[LDA] monoclinic HfNb3Ti2C6(100) surface [C2/m, no. 12], t_film = 6.6 Å: work function = 4.12 eV
[r2SCAN] hexagonal CaEu(11-20) surface [P-6m2, no. 187], t_film = 11.7 Å: work function = 2.54 eV
[PBE+D3(BJ)] LiOH [P4/nmm], sheet, 1 layer: calculated E_g = 3.95 eV
[SevenNet-0 (machine-learned potential)] MoNi [P4/mmm], (101) surface, 12.8 Å film: surface formation energy = 2.23 J/m2
[LDA] trigonal InAlN2(11-20) surface [P3m1, no. 156], t_film = 8.3 Å: calculated smallest valence-to-conduction band gap at the same k-point = 0.964 eV [measured: Al0.5In0.5N (alloy, wurtzite, P63mc): optical gap 2.56 eV (film, sputtered on sapphire, degenerate n-type 10^20-10^21 cm-3, Burstein-Moss shifted)]
[PBEsol] layered hexagonal AlN: average volume per atom = 9.8 Å³ per atom [measured: AlN (P63mc): volume 10.43 Å³/atom (diffraction)]
[r2SCAN] α-WB [I41/amd]: density of states within about 0.2 eV of the Fermi energy = 0.290 states/eV per atom
[HSE06@PBE] zinc-blende AlSb(110) surface, t_film = 13.2 Å: ionisation energy = 5.14 eV [measured: ionisation energy 5.22 eV ((110) face)]
[PBE] PtSeTe [P-3m1]: unit cell dimension a = 3.948 Å, lattice constant c = 10.37 Å
[r2SCAN] scheelite-type AgReO4: average volume per atom = 13.9 Å³ per atom [measured: volume 14.18 Å³/atom (297 K, diffraction)]
[PBE] hexagonal BaAlGe [P-6m2, no. 187], tin on the aluminum site, 1 in every 8, with +2.25% equibiaxial strain parallel to (0001) in the ordered crystal's frame: unit cell dimension a = 4.482 Å, lattice constant c = 5.117 Å, ⟨d⟩ from the doped site to its 3 NNs = 2.745 Å, relative change in volume per atom = 0.163 %
[r2SCAN] tetragonal HfSnO4 [P-4m2, no. 115], vanadium on the tin site, 1 in every 4 substituted: calculated largest spacing between adjacent energy levels near the Fermi level = 1.308 eV, calculated highest occupied to lowest unoccupied eigenvalue gap = 0.894 eV
[HSE06] monoclinic Sc3Al2InN6 [Cm, no. 8]: calculated E_g = 2.40 eV
[PBEsol] hexagonal MgReN2(11-20) surface [P6_3/mmc, no. 194], t_film = 4.3 Å: surface formation energy = 1.96 J/m2
[rVV10] orthorhombic PdS2 [Pbca], sheet, 1 layer: ionisation energy = 5.64 eV
[PET-OMat-S (machine-learned potential)] orthorhombic TiVO4(010) surface [Cmmm, no. 65], t_film = 13.0 Å: surface formation energy = 0.42 J/m2
[PBEsol] cubic NiCu(110) surface [Pm-3m, no. 221], t_film = 7.9 Å: net magnetization = 0.14 μ_B/atom
[HSE06@PBE] wurtzite ZnO [P63mc], (10-10) surface, 5.6 Å film: ionisation energy = 7.37 eV [measured: ionisation energy 8 eV ((10-10) face)]
[TPSS] orthorhombic MoReS2Te2 [Imm2, no. 44], neutral vacancy on the rhenium sublattice, supercell size: 24 atoms: density of states within about 0.4 eV of the Fermi energy = 0.403 states/eV per atom
[revPBE] tetragonal Hf2ZrSnO8 [I-42m, no. 121]: hole effective mass (harmonic mean over directions) = 1.532 m_e
[PBEsol] GdYN2 [P4/mmm], (110) surface, 4.9 Å film: average nearest-neighbor distance ⟨d_NN⟩ = 2.247 Å, slab thickness between the outermost nuclei = 2.398 Å, minimum interatomic distance = 2.227 Å
[MACE-MPA-0 (machine-learned potential)] B27 TiSi(100) surface, t_film = 13.1 Å: surface formation energy = 2.30 J/m2
[r2SCAN] RbCOF3 [P21/c], Cs substituting for Rb, 1 in 8: calculated largest spacing between adjacent energy levels near the Fermi level = 7.110 eV, calculated highest occupied to lowest unoccupied eigenvalue gap = 7.110 eV
[SevenNet-l3i5 (machine-learned potential)] BaSrRu2O6 [Imm2], neutral Ru vacancy, 30-atom cell, from the pure elements: defect formation energy = 0.99 eV